LDA gives MoPt3 (I4/mmm) a density of states within about 0.2 eV of the Fermi energy of 0.753 states/eV per atom and an average Fermi velocity of 4.358 10⁵ m/s.
MS-B86bl gives RuCoNiAl3 (P4mm) (+1% (001) biaxial strain) a density of states within about 0.2 eV of the Fermi energy of 0.352 states/eV per atom, an E(ε) − E(0) of 2.447 meV per atom and an average in-plane stress (tensile positive) of 3.290 GPa.
GW (G₀W₀@PBEsol) predicts that B2 CoFe (Pm-3m) (+2.4% (110) biaxial strain) has a density of states within about 0.2 eV of the Fermi energy of 0.396 states/eV per atom and a spin polarization around the Fermi energy of -21.43 %.
rVV10 gives TiSnTaSe6 (P3m1) (-2% (10-10) biaxial strain) a density of states within about 0.2 eV of the Fermi energy of 0.376 states/eV per atom, an E(ε) − E(0) of 5.216 meV per atom and an average in-plane stress (tensile positive) of -1.837 GPa.
r²SCAN+rVV10 predicts that Pd7Ni (Fm-3m) has a density of states within about 0.2 eV of the Fermi energy of 1.277 states/eV per atom, a spin polarization around the Fermi energy of -68.08 % and a maximum atom-resolved spin moment of 1.148 μB.
PBEsol gives Pd3In (Pm-3m) ([110] axis strained uniaxially by +1.6%) a density of states within about 0.2 eV of the Fermi energy of 0.823 states/eV per atom, an average Fermi velocity of 3.534 10⁵ m/s, an E(ε) − E(0) of 1.335 meV per atom and a σ (uniaxial, tension positive) of 1.723 GPa.
LDA gives TaRh (P4/mmm) a density of states within about 0.2 eV of the Fermi energy of 0.715 states/eV per atom and an average Fermi velocity of 6.544 10⁵ m/s.
TM predicts that NiCu2Zn (P4/mmm) has a density of states within about 0.2 eV of the Fermi energy of 0.279 states/eV per atom and an average Fermi velocity of 6.605 10⁵ m/s.
PBEsol gives LiAgCu (P3m1) a density of states within about 0.2 eV of the Fermi energy of 0.287 states/eV per atom, an average Fermi velocity of 10.25 10⁵ m/s, a Voigt–Reuss–Hill shear modulus of 29.72 GPa, a Young's modulus (Voigt–Reuss–Hill average) of 79.24 GPa, an elastic constant C11 of 153.2 GPa and an elastic constant C12 of 70.21 GPa.
r2SCAN predicts that hafnium indium carbide MAX phase has a density of states within about 0.2 eV of the Fermi energy of 0.236 states/eV per atom.
LDA predicts that NiAs-type titanium(II) selenide (+1% (11-20) biaxial strain) has a density of states within about 0.2 eV of the Fermi energy of 0.649 states/eV per atom, an E(ε) − E(0) of 2.403 meV per atom and an average in-plane stress (tensile positive) of 2.499 GPa.
optB88-vdW predicts that WAu4 (R-3m) has a density of states within about 0.2 eV of the Fermi energy of 0.535 states/eV per atom.
BLYP predicts that Mo3IrRuAl3 (P3m1) has a density of states within about 0.2 eV of the Fermi energy of 0.456 states/eV per atom.
PBEsol predicts that NbTa2C2 (R-3m) has a density of states within about 0.2 eV of the Fermi energy of 0.322 states/eV per atom, a Voigt–Reuss–Hill shear modulus of 169.5 GPa, a Young's modulus (Voigt–Reuss–Hill average) of 423.3 GPa, an elastic constant C11 of 519.6 GPa, an elastic constant C12 of 123.7 GPa and an elastic constant C13 of 182.7 GPa.
HISS predicts that Zr4RuCu (Cmmm) (+1% biaxial strain in the (100) plane, other dimensions held) has a density of states within about 0.2 eV of the Fermi energy of 0.504 states/eV per atom, an E(ε) − E(0) of 3.669 meV per atom and an average in-plane stress (tensile positive) of 2.983 GPa.
WC predicts that Fe3Al2Sn (P-3m1) has a density of states within about 0.2 eV of the Fermi energy of 1.022 states/eV per atom, a spin polarization around the Fermi energy of -54.74 % and a maximum atom-resolved spin moment of 0.441 μB.
PBEsol predicts that ordered Ga0.6In0.4Bi (I-4m2) has a density of states within about 0.2 eV of the Fermi energy of 0.130 states/eV per atom.
r2SCAN predicts that C11b Zr2Pd ([110]–[001] shear strain: +3%) has a density of states within about 0.2 eV of the Fermi energy of 0.644 states/eV per atom, an average Fermi velocity of 4.478 10⁵ m/s, an E(ε) − E(0) of 3.371 meV per atom and a stress in shear of 1.828 GPa.
HSE06+D3(BJ) gives Hf3Te2 (I4/mmm) a density of states within about 0.2 eV of the Fermi energy of 0.320 states/eV per atom.
PBEsol predicts that AuSn (P21/m) has a density of states within about 0.2 eV of the Fermi energy of 0.410 states/eV per atom, an average Fermi velocity of 9.704 10⁵ m/s, an orientationally averaged unscreened plasma frequency of 8.210 eV and a bulk resistivity × MFP, directional mean of 8.818 10⁻¹⁶ Ω m².
PBEsol predicts that AsTe3 (Pmmm) (at the lattice parameters of SbTe3) (remark: doubtful) has a density of states within about 0.2 eV of the Fermi energy of 0.569 states/eV per atom and an average Fermi velocity of 12.02 10⁵ m/s.
LDA gives TiHf2CN2 (I4mm) a density of states within about 0.2 eV of the Fermi energy of 0.314 states/eV per atom.
MS-PBEl gives B2 nickel monoaluminide (Pm-3m) ([110]–[001] shear strain: +3%) a density of states within about 0.2 eV of the Fermi energy of 0.412 states/eV per atom, an average Fermi velocity of 7.061 10⁵ m/s, an E(ε) − E(0) of 4.666 meV per atom and a stress in shear of 4.167 GPa.
r2SCAN predicts that HfZr2Zn3 (P4/mmm) has a density of states within about 0.2 eV of the Fermi energy of 0.220 states/eV per atom, an intraband plasma energy for polarisation parallel to the c axis of 1.804 eV, a bulk resistivity × MFP, directional mean of 52.25 10⁻¹⁶ Ω m², a ρ0λ within the basal plane of 49.44 10⁻¹⁶ Ω m² and a c-axis resistivity–mean free path product of 58.95 10⁻¹⁶ Ω m².
LDA gives Zn4NiAu (P4/mmm) (on the lattice of Pt4NiAu) a density of states within about 0.2 eV of the Fermi energy of 0.372 states/eV per atom.
PBEsol predicts that Y2NiZnC (P4/mmm) has a density of states within about 0.2 eV of the Fermi energy of 0.811 states/eV per atom, a Voigt–Reuss–Hill shear modulus of 50.51 GPa, a Young's modulus (Voigt–Reuss–Hill average) of 130.8 GPa, an elastic constant C11 of 199.2 GPa, an elastic constant C12 of 33.56 GPa and an elastic constant C13 of 61.18 GPa.
TM predicts that BaRhGa3 (I4mm) has a density of states within about 0.2 eV of the Fermi energy of 0.584 states/eV per atom.
HSEsol gives RhPt5 (C2/m) a density of states within about 0.2 eV of the Fermi energy of 1.251 states/eV per atom.
HSE06 predicts that La3FeGe (P4mm) (at the lattice parameters of La3FeSn) has a density of states within about 0.2 eV of the Fermi energy of 0.401 states/eV per atom.
LDA gives InGa3NAs3 (Pm) (+1% (010) biaxial strain) a density of states within about 0.2 eV of the Fermi energy of 0.071 states/eV per atom, an E(ε) − E(0) of 2.245 meV per atom and an average in-plane stress (tensile positive) of 1.704 GPa.
SCAN predicts that Mg3Ga (Pm-3m) has a density of states within about 0.2 eV of the Fermi energy of 0.366 states/eV per atom and an average Fermi velocity of 10.88 10⁵ m/s.
LDA gives CuAl2-type iron digermanide a density of states within about 0.2 eV of the Fermi energy of 0.558 states/eV per atom, a spin polarization around the Fermi energy of -26.15 % and a maximum atom-resolved spin moment of 1.161 μB. As measured, FeGe2 (I4/mcm) has an ordered moment of 1.2 μB (tetragonal Al2Cu type, for Fe).